First-principles data

We ran r2SCAN on NaLuO2 [C2/m] and found that its mean atomic volume is 13 A^3/atom.

We ran r2SCAN on trigonal strontium magnesium niobate (Sr3MgNb2O9) [#165] and found that its magnetic moment is 0.0 Bohr magnetons per atom.

We ran r2SCAN on cubic PaAu2Al [#225] and found that its enthalpy of formation is -0.4 eV/atom.

We ran r2SCAN on BaSiAs2 [C2/m] and found that its calculated lowest direct bandgap is 1.61 eV.

When TiN on 1.8 nm HfO2 and 0.7 nm SiO2, cap plane with 1 Al, oxygen plane with 3 vacant, contact plane with 4 vacant is calculated with VASP (PBE), the gate threshold voltage is 0.129 V, the decimal logarithm of the gate-oxide leakage current density is -3.14 A/cm² and the effective metal work function is 4.33 eV.

When cubic BaLa2O4 [#227] is calculated with r2SCAN, the mean atomic volume is 21 A^3/atom.

We ran r²SCAN+rVV10 on trigonal Hf4HgC3Bi2 [#164] and found that its mean atomic volume is 19 A^3/atom.

When cubic Cs2CuSbCl6 is calculated with HSE06, the calculated lowest direct bandgap is 2.83 eV.

When Yb3SiO [Pnma] is calculated with r²SCAN+rVV10, the mean atomic volume is 20 A^3/atom. Experiment gives it a volume of 21.21 Å³/atom (diffraction).

We ran VASP (PBEsol) on phosphorus-doped CdTe containing 50 mol% ZnTe, with a dopant concentration of 10^18 cm⁻³, after growth in 10^−1 bar of hydrogen at 650 °C and anion share 0.8 followed by annealing at 400 °C (remark: an upper limit) and found that its log₁₀ of the charge carried by compensating defects in e per cm³ is 12.

When rhombohedral La3Fe2H15 [#160] is calculated with r2SCAN, the calculated band-gap energy is 1.7 eV.

We ran r²SCAN+rVV10 on cubic BaLa3Te4 [#221] and found that its enthalpy of formation is -1.9 eV/atom.